Computed values

When AlB7N8 in Imm2 is calculated with PBE+D3(BJ), the calculated band gap Eg is 2.84 eV.

When Zn5S4Te in I-4m2 is calculated with PET-OMat-S (machine-learned potential), the stiffness matrix element C44 is 38.14 GPa, the Poisson's ratio νH in the Hill approximation is 0.296, the longitudinal wave velocity of the polycrystalline aggregate is 4.777 km/s, the S-wave velocity of the polycrystalline material is 2.572 km/s and the elastic Debye temperature θD is 305.5 K.

In experiments on WMoS2Se2 (alloy, P63/mmc), the optical gap is 1.74 eV (nanostructure, UV-Vis absorbance). We ran HSE06@PBE on WMoS2Se2 in P-6m2 (biaxial ε∥ = -3%, (0001) plane) and found that its calculated direct gap Eg,dir is 1.986 eV.

We ran GGA-PBE on TaNbO5 in C2/m (uniaxial strain ∥ [010]: +2%) and found that its elastic strain energy is 10.57 meV per atom and its applied uniaxial stress (σ > 0 for tension) is 12.05 GPa.

We ran AM05 on NiAg in R-3m (at p = 1.5 GPa) (remark: doubtful) and found that its density of states within about 0.2 eV of the Fermi energy is 0.977 states/eV per atom and its spin polarization near the Fermi level is -47.03 %.

We ran LDA on HfCoNiSi2 in I-4m2 (remark: doubtful: it includes the strain energy of another functional's geometry) and found that its heat of formation is -0.83 eV per atom.

When a sheet of titanium(IV) selenide is calculated with CHGNet 0.3.0 (machine-learned potential), the average in-plane Young's modulus of the sheet is 15.37 N/m.

When Hf2Ti2VN5 in C2/m (+2% biaxial strain in the (001) plane) is calculated with LAK, the density of states within about 0.2 eV of the Fermi energy is 0.353 states/eV per atom.

We ran LDA on MgCdHgTe3 in P3m1 and found that its lowest ω_opt(Γ) (< 0 if imaginary) is 18.78 cm-1.

When Ge3ZrSn2O9 in Cmmm is calculated with r²SCAN (remark: doubtful), the directionally averaged hole effective mass (harmonic mean) is 0.637 m_e.

When MoReS2Te2 in Imm2 (biaxial ε∥ = +2%, (001) plane) is calculated with PET-OMAD-S (machine-learned potential), the elastic strain energy is 4.523 meV per atom and the average in-plane normal stress (+ tensile, − compressive) is 1.504 GPa.

We ran GGA-PBE on NbRu3O8 in Cmmm (uniaxially strained by -4.5% along [100], zero transverse strain) and found that its density of states within about 0.4 eV of the Fermi energy is 0.504 states/eV per atom and its applied uniaxial stress (σ > 0 for tension) is -26.86 GPa.